DFT results

Within r²SCAN+rVV10, TiCoCuNi in P4mm is found to have a net magnetization of 0.1 μB/atom. MnS₂ in Pnnm was studied in AM05, where its net magnetization equals 0.0 μB/atom. Ru₄SiGe in P6̄m2 was studied in DFT-PBEsol, where its net magnetization equals 0.2 μB/atom. double perovskite Sr₂FeCoO₆ in Fm3̄m was studied in PBE+U, where its net magnetization equals 0.6 μB/atom. Measurements on SrFe0.5Co0.5O3 (alloy, Pm-3m) find a saturation moment per atom of 0.604 μB. Fe2CoNi in P4/mmm was studied in DFT-PBE, where its net magnetization equals 1.9 μB/atom. Within DFT-PBEsol, La₂MnFeO₆ in R3̄ ([0001] axis strained uniaxially by -1%) (remark: not the ground state) is found to have a net magnetization of 0.1 μB/atom. VSSe in P6₃mc was studied in DFT-PBEsol, where its net magnetization equals 0.3 μB/atom. ErHfC4 in Pmmm (+1.5% biaxial strain in the (010) plane) was studied in DFT-PBEsol, where its net magnetization equals 0.4 μB/atom. MnFe₂Pd₄Ni₅ in Pmm2 was studied in DFT-PBEsol, where its net magnetization equals 1.2 μB/atom. TeCr₃O₈ in Pm was studied in DFT-PBEsol, where its net magnetization equals 0.5 μB/atom. V₄AlTe₈ in F4̄3m (at the lattice parameters of Nb₄AlTe₈) was studied in DFT-PBE, where its net magnetization equals 0.5 μB/atom. Within DFT-PBE, CrFe₃O₆ in R3 is found to have a net magnetization of 0.7 μB/atom.